Calculated properties

Zn2HgS3 in P1 | HSE06 | calculated bandgap energy 1.64 eV
B3N2As in R32, #155, ε_biax = -2.25% in the (0001) plane | HLE17 | calculated bandgap energy 1.41 eV
α-molybdenum diboride, uniaxially strained by -0.5% along [1-100] | HISS | calculated bandgap energy 0.00 eV; vs experiment: unstrained MoB2 (hexagonal, P6/mmm): band gap 0 eV (metallic, no gap)
zircon lutetium orthovanadate | HSE06 | calculated bandgap energy 4.56 eV; vs experiment: optical gap 3.76 eV (at an unstated temperature, by optical absorption, on a single crystal)
ZnNa2SiSe4 in I-4, #82, external pressure of 2 GPa | HSE06 | calculated bandgap energy 3.35 eV
platinum disulfide in R-3m, #166, external pressure of 2 GPa | TASK | calculated bandgap energy 1.57 eV; vs experiment: PtS2 (P-3m1) at ambient pressure: band gap 0.95 eV
Cu4Ti3 in I4/mmm, #139, ε_biax = -2.4% in the (001) plane | PBEsol | calculated bandgap energy 0.00 eV
Al5NAs2Sb2 in R3m, #160 | HSE06 | calculated bandgap energy 0.00 eV
GaSbO4 in C2/m | OFR2 | calculated bandgap energy 1.50 eV
CoCuS2 in P6_3/mmc, #194 | MS2 | calculated bandgap energy 0.82 eV
Sn2TiTe2Se4 in C2/m | PBEsol+DMFT | calculated bandgap energy 0.00 eV
Hg2Zn5S4Se3 in R3m | PBEsol | calculated bandgap energy 0.00 eV
Ga4GeO4 in Cmc2_1, #36, cell parameters taken from Al4GeO4 | r²SCAN0 | calculated bandgap energy 4.26 eV
platinum diarsenide in Pa-3, #205 | BLYP | calculated bandgap energy 0.00 eV; vs experiment: band gap 0.5 eV (ceramic, thermal gap, approximate, resistivity vs temperature)
Co3Ni5Si4 in P3m1, on the lattice of Co3Ni5Ge4 | r²SCAN | calculated bandgap energy 0.00 eV
PbBa2S3 in P-3m1, #164 | MN15-L | calculated bandgap energy 2.45 eV
yttrium disilicide in P6/mmm, #191 | HSE06 | calculated bandgap energy 0.00 eV; vs experiment: YSi2 (phase not stated): band gap 0 eV (metallic, no gap)
Fe2ThSi2 in I4/mmm, #139, uniaxially strained by -3.6% along [100] | LDA | calculated bandgap energy 0.00 eV
monoclinic tantalum ditelluride in C2/m, #12, external pressure of 6 GPa | LDA | calculated bandgap energy 0.00 eV; vs experiment: TaTe2 (C2/m) at ambient pressure: band gap 0 eV (metallic, no gap)
LaCaNaBr6 in P3, #143, cell parameters taken from NaSrLaBr6 | GW (G0W0 from HSE06) | calculated bandgap energy 6.57 eV
Ni5Ir in C2/m, #12, +1.6% uniaxial deformation along [001], cell otherwise fixed | PBEsol | calculated bandgap energy 0.00 eV
Mg3CdTe4 in Pmm2, #25 | HSE03 | calculated bandgap energy 2.53 eV; vs experiment: Mg3CdTe4 (alloy, F-43m): band gap 2.8 eV (film)
C16H24B2P2 in P-1, #2, external pressure of 2 GPa | r²SCAN+D3(BJ) | calculated bandgap energy 4.04 eV
Rb2Cs4SbP in P-6m2, #187, cell parameters taken from Cs4K2SbP | r²SCAN0 | calculated bandgap energy 1.33 eV